DFT results

r2SCAN predicts that ZrRhZn₂ (#225) has a volume of 15.3 Å³ per atom.
HSE06 predicts that orthorhombic LaTaO₄ has a theoretical band gap of 5.06 eV.
r2SCAN gives AgPdF3 (R-3c) a density of 6.49 g/cm³, an energy above competing phases of 4 meV/atom and a cohesive energy of 3.24 eV/atom.
r2SCAN+rVV10 gives Tl₂CuMnCl₆ (#55) a magnetic moment of 0.40 μB per atom.
HSE06 gives CdZn(SeCN)4 (I-4) a theoretical band gap of 4.20 eV.
r2SCAN predicts that GdPd₆Bi (#123) has a magnetic moment of 0.00 μB per atom.
the RPA on formation and cohesion (on PBE's orbitals) predicts that ZrNH (#216) has a formation energy by the RPA of -1.15 eV per atom and a cohesive energy by the RPA of 5.49 eV per atom.
r2SCAN+rVV10 gives BiNi₃O₆ (#63) a formation energy of -1.10 eV per atom.
r2SCAN gives Li2Fe2OSe3 (Pc) a largest atomic moment of 3.28 μB, a magnetisation of 0.00 T and a lead of parallel spins over the best other order of -423 meV per magnetic atom.
r2SCAN gives YPtGa (#189) a magnetic moment of 0.00 μB per atom.
r2SCAN+rVV10 predicts that CsKTa2Se6 (Cm) has a states at Fermi level of 0.041 per eV per atom.
r2SCAN+U predicts that Cs2CaFeZr2F14 (Amm2) (remark: the magnetic order is undecided) has a magnetic moment of 0.00 μB per atom.
PBE gives Rb2CuMnCl6 (I4/mmm) a density of 3.14 g/cm³ and a cohesive energy of 3.10 eV/atom.
r2SCAN gives LaCo₃Ni₂ (#191) a volume of 14.3 Å³ per atom.
r2SCAN predicts that ilmenite-type LiNbO₃ (#148) has a volume of 11.1 Å³ per atom. When it is measured, the volume is 11.26 Å³/atom (diffraction).
r2SCAN+rVV10 gives K₂MgHgCl₆ (#225) a density of 3.25 g/cm³, an energy above competing phases of 67 meV/atom and a cohesive energy of 3.03 eV/atom.
r2SCAN+U gives Sr3CoO5 (R3m) a formation energy of -2.39 eV per atom.
r2SCAN gives KB₂PO₆ (#40) a density of 2.81 g/cm³, an energy above competing phases of 62 meV/atom and a cohesive energy of 5.82 eV/atom.
PBE gives NaAlI₄ (#22) a volume of 90.7 Å³ per atom. In the lab, NaAlI4 (Pnma) shows a volume of 41.29 Å³/atom (diffraction).
r2SCAN gives BaV₂F₇ (#15) a magnetic moment of 0.50 μB per atom.
r2SCAN+rVV10 predicts that SiAs₂ (#42) has a volume of 21.7 Å³ per atom. When SiAs2 (Pa-3) is measured, the volume is 18.21 Å³/atom (diffraction).
r2SCAN gives Ni₆BP₂ (#174) a formation energy of -0.43 eV per atom.
PBEsol predicts that Sc₄Ir₇Si₆ (#229) has a density of 11.06 g/cm³ and a states at Fermi level of 0.43 per eV per atom.
r2SCAN+U gives Cd₃Mn₂O₅ (#166) a volume of 12.2 Å³ per atom.